Calculated properties

Ni3Co2 [I4/mmm] by DFT (PBEsol) -> ΔHf 0.0 eV atom⁻¹
Ba2H3I(11-20) surface [P-3m1], 11.1-Å-thick slab by hybrid DFT (HSE06) -> vertical distance between the film's topmost and bottommost nuclei 9.376 Å, separation of the closest pair of atoms 2.468 Å
ordered SnSe1.5Te0.5 [Pm], Ge_Sn defect (next to 5 Se and 1 Te), on 1 of 8 sublattice sites by vdW-DF-C09 (remark: doubtful: it includes the strain energy of another functional's geometry) -> energy of substitution 0.7 eV
NiPdFe(100) surface [I4mm], 3.9-Å-thick slab by hybrid DFT (HSE06) -> computed VBM–CBM gap 0.0 eV
CdCu2GeS3Se(010) surface [Cm], 3.9-Å-thick slab by DFT-LDA -> ionization potential (IP) 5.9 eV
TlOsO3(11-20) surface [R-3], 5.4-Å-thick slab by HISS -> ionization potential (IP) 4.1 eV
Ga5InBAs7 [R3m] by DFT (PBEsol) -> elastic constant C33 155.0 GPa, elastic constant C44 37.34 GPa, polycrystalline Poisson's ratio ν (Hill average) 0.259, empirically estimated Vickers hardness 6.127 GPa
CoRbKF6 [F-43m] by rSCAN -> net spin moment 0.6 μB/atom
Cu3Au-type Ir3Ti, Pd_Ir defect, on 1 of 24 sublattice sites by AM05 (remark: doubtful: it includes the strain energy of another functional's geometry) -> energy of substitution 0.3 eV
InNa5O4(100) surface [Pmmn], 11.0-Å-thick slab by DFT (r2SCAN) -> electron affinity χ 2.2 eV
ordered Nb3Al0.5Ga0.5 [Pm-3] by DFT-LDA -> N(E) within ~0.4 eV of EF 1.206 states/eV per atom, enthalpy of mixing ΔH_mix from the Pm-3n end members Nb3Al and Nb3Ga -2.957 meV per atom
BiIn2NiPd [P3m1], neutral In_Pd defect, 30-site supercell, all Δμ = 0 relative to the elemental phases by DFT (PBEsol) -> E_form 1.8 eV
ordered WSe0.5Te1.5, vanadium replacing W (next to 2 Se and 4 Te) in a sheet, on 1 of 12 sublattice sites by hybrid DFT (HSE06) (remark: doubtful) -> vacuum work function 5.0 eV
Ni4ScMg3(110) surface [P4/mmm], 4.4-Å-thick slab by GAM (remark: doubtful: it includes the strain energy of another functional's geometry) -> surface energy γ 1.5 J/m2
enargite-type Cu3SbS4, Cr_Sb defect, on 1 of 4 sublattice sites by DFT (r2SCAN) -> energy of substitution -1.4 eV
Cs2SbOF5 [I4mm] by DFT (PBEsol) -> lowest zone-center optical phonon frequency (negative if imaginary) 28.02 1/cm
BiAgBaS3 [P21/m] by hybrid DFT (HSE06) -> separation of the closest pair of atoms 2.583 Å
WTa2O6(001) surface [P42/mnm], 12.7-Å-thick slab by hybrid DFT (HSE06) -> vacuum work function 3.7 eV
In4HgP4S(11-20) surface [R3m], 8.3-Å-thick slab by HLE17 -> computed min. direct gap 1.742 eV
RuPrSi [P4/nmm] by hybrid DFT (HSE06) -> N(E) within ~0.4 eV of EF 0.529 states/eV per atom, spin polarization P close to the Fermi level -6.88 %, largest local magnetic moment (spin contribution) 2.075 μ_B; vs experimental value: ordered moment 2.67 μB (for Pr, by neutron diffraction)
In7P2Sb5 [Cm], neutral In-on-Sb antisite (site 4 of 5), 42-atom cell by DFT (r2SCAN) -> average nearest-neighbor outward relaxation at the defect site -0.019 Å, maximum host-atom displacement 0.088 Å
Y6P5As [C2/m], neutral Ar_i defect, 36-site supercell, all Δμ = 0 relative to the elemental phases by DFT (PBEsol) -> E_form 6.4 eV
ordered Cd0.75Zn0.25S [P-4m2], Hg_Cd defect (site 2 of 2), on 1 of 12 sublattice sites by PET-MAD-S 1.6 (machine-learned potential) -> energy of substitution 1.2 eV
CrTaGe [P-62m] by DFT (PBEsol) (remark: without LO-TO splitting) -> highest Γ-point phonon frequency 351 1/cm
Hf2TaS4Se2 [P-3m1], P substituting for S (site 2 of 2), 1 in 16 by r²SCAN+D3(BJ) -> N(E) within ~0.4 eV of EF 0.253 states/eV per atom
LaNaSe2(10-10) surface [R-3m], 12.5-Å-thick slab by TASK -> ionization potential (IP) 4.8 eV
HgCd2Se3 [R3], Ga_Cd defect (site 2 of 2), on 1 of 8 sublattice sites by PET-OMat-S (machine-learned potential) -> energy of substitution 0.3 eV
Zn2CaP2 [P-3m1], Te_P defect, on 1 of 12 sublattice sites by DFT (PBEsol) -> energy of substitution 1.0 eV
Cu4Hf3Si2(10-10) surface [P-62m], 21.6-Å-thick slab by HSE03 -> vacuum work function 3.5 eV
NiMg4O5 [C2/m], Ga_Ni defect, on 1 of 5 sublattice sites by MVS -> net spin magnetisation per cell 7 μ_B, largest local magnetic moment (spin contribution) 1.541 μ_B
Pt2Fe(001) surface [I4/mmm], 17.0-Å-thick slab by hybrid DFT (HSE06) -> net spin moment 1.3 μB/atom
CoRh2Se3S [R-3m] by DFT (r2SCAN) -> ΔHf -0.4 eV atom⁻¹